| Compound | Space group | System | Theory | Computed VBM–CBM gap [eV] | experimental value |
|---|---|---|---|---|---|
| cattierite (cobalt disulfide) | - | at 1.5 GPa | HSE | 0.00 | CoS2 (Pa-3) at ambient pressure: band gap = 0 eV (a metal, no gap) |
| ZrPtS4 | P2/m | -1.5% uniaxial strain along [010] | PBE0@PBE | 1.89 | - |
| half-Heusler lithium zinc nitride | - | +1.6% biaxial strain in the (110) plane | PBE+D3 | 0.56 | unstrained LiZnN (F-43m): band gap = 1.91 eV (at an unstated temperature) |
| cubic PbTiO3 | Pm-3m | started as Pmmm | WC | 1.51 | - |